Computed values

Experiment gives HfS2 (hexagonal, P-3m1) a density of 6.03 g/cm³ (theoretical density). According to r2SCAN, hafnium disulfide [No. 141] has a theoretical density of 5.70 g/cm^3, a signed distance to the hull of all other phases (positive above) of 113 meV/atom and an atomization energy per atom of 5.78 eV atom⁻¹.
At the r2SCAN+rVV10 level, IrTeCl [No. 131] shows a solar absorption efficiency of a flat surface of 58 %, a quasi-static Q<sub>LSPR</sub> (−ε<sub>1</sub>/ε<sub>2</sub>) at 633 nm of 0.00 and a power reflection coefficient at 633 nm of 42 %.
At the r2SCAN level, GaAlO<sub>3</sub> [No. 161] shows a formation energy of -2.68 eV atom⁻¹.
At the optB86b-vdW level, TaNbS<sub>4</sub> [No. 10] shows a magnetic moment per atom of 0.00 μB per atom.
Experiment gives SrZrO3 (Pnma) a volume of 13.79 Å³/atom (diffraction). At the r2SCAN level, tetragonal perovskite strontium zirconate shows a V/N of 13.9 Å3/atom.
Measurements on KNa2 (P63/mmc) find a formation enthalpy of -3.01 kJ/mol (C14). According to r2SCAN, MgZn2-type KNa<sub>2</sub> has a formation energy of 0.00 eV atom⁻¹.
In the lab, LuOCl (R-3m) shows a formation enthalpy of -3.375 eV/atom (powder, average of published experimental values). At the rev-vdW-DF2 level, lutetium oxychloride [No. 166] shows a formation energy of -3.23 eV atom⁻¹.
According to HSE06+D3, NaMgSb [Pnma] has a computed band-gap energy of 1.68 eV.